Computed values

Compound	Space group	Case	Theory	Result	observed
Sc2ReOs3	P63/mmc	-	GGA-PBEsol	density 14.28 g/cm³; density of states at the Fermi energy 1.01 per eV per atom	-
CaY2Sn2	P4/mbm	wavelength: 300, thickness: 10	GGA-PBE	C* 3; integrated solar absorptance A_sol of an optically flat surface 50 %; luminous transmittance T_lum at a film thickness of 10 nm 28 %; width of the energy window where the principal components of Re ε differ in sign 0.00 eV	-
CaYHg2	Fm-3m	-	GGA-PBEsol	cell volume per atom 25 Å3/atom	-
La6MgGe	Fm-3m	-	GGA-PBEsol	density 6.54 g/cm³; density of states at the Fermi energy 1.24 per eV per atom	-
NaPd2In	Fm-3m	-	r²SCAN	density 8.50 g/cm³; energy above the lowest-energy combination of other phases 38 meV atom⁻¹; cohesive energy (E_coh) 3.32 eV per atom; density of states at the Fermi energy 0.43 per eV per atom	-
Li4CdP2	R3m	-	r2SCAN+rVV10	net spin moment 0.0 Bohr magnetons per atom	-
potassium tetrafluoroaluminate	Cmcm	-	r2SCAN+rVV10	net spin moment 0.0 Bohr magnetons per atom	-
YRh2Zn3	Pma2	-	GGA-PBEsol	E_form -0.5 eV per atom	-
InGeSbO6	P42nm	-	HSE06	computed E_g^dir 2.74 eV; density 6.73 g/cm³; energy above the lowest-energy combination of other phases 46 meV atom⁻¹	-
InSb2S4Cl	C2/m	-	r2SCAN+rVV10	density 4.45 g/cm³; energy above the lowest-energy combination of other phases -9 meV atom⁻¹; cohesive energy (E_coh) 3.35 eV per atom	-
Zr2BiN	P63/mmc	-	r2SCAN+rVV10	cell volume per atom 18 Å3/atom	-
K2SiAs2	Ibam	-	r2SCAN+rVV10	principal component of the electric field gradient at the arsenic nucleus -16.47 10²¹ V/m²; EFG asymmetry parameter η at As 0.91; nuclear quadrupole resonance frequency of arsenic-75 70.01 MHz; nuclear quadrupole coupling constant (NQCC) of ⁷⁵As 123.86 MHz	-
Ca2NBr	R-3m	-	the Bethe-Salpeter equation (on r2SCAN's bands)	Bethe-Salpeter binding energy E_b of the first singlet exciton 0.603 eV; first bright exciton energy above S_1 64 meV; total oscillator strength per unit volume of the lowest-energy bright exciton 1.01 per nm³; oscillator strength of the first bright exciton along its strongest polarization direction 1.5 per nm³; singlet–triplet exchange splitting of the lowest exciton 36.8 meV	-
MgBeAs2	C2/m	-	r²SCAN	density 4.20 g/cm³; energy above the lowest-energy combination of other phases 167 meV atom⁻¹; cohesive energy (E_coh) 3.12 eV per atom; density of states at the Fermi energy 0.07 per eV per atom	-
α-gallium germanium telluride	-	-	r2SCAN+rVV10	largest principal effective mass of holes 0.76 m_e; splitting between the top two valence bands at the VBM 0.76 eV; smallest vertical gap to the next band up among states near the conduction band edge 0.60 eV; minimum VB1–VB2 splitting over states near the VBM 0.66 eV; average effective mass of the heavier carrier 0.23 m_e	-
Li2Ca	Fd-3m	-	PBEsol with the coupling to phonons	Sommerfeld constant γ 7.01 mJ/(mol K²)	-
defect chalcopyrite mercury indium selenide	-	-	HSE06	computed band gap 1.4 eV	band gap = 1.58 eV (experimental column of Table 2)
RaSbO3	Fm-3m	-	r2SCAN+rVV10	ε_s 50	-
Rb2AgBiBr6	Fm-3m	-	r2SCAN+rVV10	cell volume per atom 35 Å3/atom	-
Sb2As2Se5I2	C2	-	r2SCAN+rVV10	E_form -0.2 eV per atom	-
Ge2PoO6	P-31m	-	r2SCAN with spin-orbit coupling	r2SCAN+SOC band gap 1.97 eV	-
ZnIBr	I212121	wavelength: 1064	crystal optics for second-harmonic generation (r2SCAN+rVV10's bands, shifted to HSE06's gap)	birefringence (λ = 1064 nm) 0.017; shortest phase-matched second-harmonic wavelength 896 nm	-
rhombohedral sodium niobate	R3c	-	HSE06	computed E_g^dir 4.30 eV	NaNbO3 (Pbcm): smallest direct gap = 4.45 eV (295 K, spectroscopic ellipsometry)
CsRbLi2Cl4	P4mm	-	r2SCAN+rVV10	E_form -2.2 eV per atom	-